DFT results

Task: estimate the PET-OMATPES (a learned potential that was trained on r²SCAN), at its own relaxed structure and not DFT's result for L12 LaPd$_3$.
Answer: enthalpy of formation -0.83 eV per atom

Q: What does MS2 give for rutile CrO$_2$ [No. 136]?
A: The enthalpy of formation is -2.11 eV per atom.
In experiments on CrO2 (P42/mnm), the formation enthalpy is -599 kJ/mol, or -2.07 eV/atom (298 K, thermochemical tables).

Q: What does BLYP give for InBr$_3$ [No. 12] (remark: it relaxed far from the starting structure)?
A: The enthalpy of formation is -0.84 eV per atom.
Experimentally, it has a formation enthalpy of -428.9 kJ/mol (298 K).

Q: What does DFT (r2SCAN) give for D022 VAl$_3$?
A: The enthalpy of formation is -0.34 eV per atom.
Experimentally, it has a formation enthalpy of -111 kJ/mol (at 298 K, by calorimetry).

Q: What does BLYP give for HoVO4 [I41/amd]?
A: The enthalpy of formation is -3.21 eV per atom.

Task: estimate the DFT (PBEsol) result for Cs$_2$HgCl$_4$ [No. 62].
Answer: enthalpy of formation -1.49 eV per atom

Q: What does HSE06+D3 give for alpha-Ti$_3$AlC$_2$?
A: The enthalpy of formation is -0.93 eV per atom.

Task: estimate the DFT (PBE) result for Na2ZnGe2S6 [Cc] (remark: it relaxed far from the starting structure).
Answer: enthalpy of formation -0.72 eV per atom